According to PBE+U, Cs₂VW₅O₁₈ (Cmmm) has a maximum spin magnetic moment on a single atom of 0.960 μ_B.
At the DFT (PBEsol) level, Cr₂Te₃ (R3̄) shows a maximum spin magnetic moment on a single atom of 2.744 μ_B. Experiment gives Cr2Te3 (trigonal, Cr-deficient NiAs-type, P-31c) an ordered moment of 2.6 μB (for Cr, neutron diffraction).
According to DFT (LDA), MnCl2 (C2/m) (-2.4% biaxial strain in the (001) plane) has a maximum spin magnetic moment on a single atom of 4.440 μ_B.
According to PW91, CsRbMnCl₄ (I4mm) (FM spin arrangement) has a maximum spin magnetic moment on a single atom of 4.348 μ_B.
At the DFT (LDA) level, RbFeBr₄ (P4/mmm) shows a maximum spin magnetic moment on a single atom of 3.333 μ_B.
At the DFT (r2SCAN) level, Rb2Na3VO4 (Ibam) shows a maximum spin magnetic moment on a single atom of 1.750 μ_B.
At the DFT (PBEsol) level, TiCo (Pm-3m) (remark: not the ground state) shows a maximum spin magnetic moment on a single atom of 0.750 μ_B.
At the PBE+U level, NaVOF₃ (C2/m) shows a maximum spin magnetic moment on a single atom of 1.090 μ_B.
According to DFT (r2SCAN), Ca2TiMnO6 (P4/mmm) (remark: not the ground state) has a maximum spin magnetic moment on a single atom of 2.375 μ_B.
At the hybrid DFT (HSE06) level, Pd₂CoNiO₄ (C2/m) shows a maximum spin magnetic moment on a single atom of 1.349 μ_B.
At the RPBE level, Tl₂MnGeTe₄ (I4̄2m) (+2.4% (001) biaxial strain) shows a maximum spin magnetic moment on a single atom of 4.430 μ_B.
At the DFT (r2SCAN) level, SbNi₃O₆ (R3) shows a maximum spin magnetic moment on a single atom of 1.640 μ_B.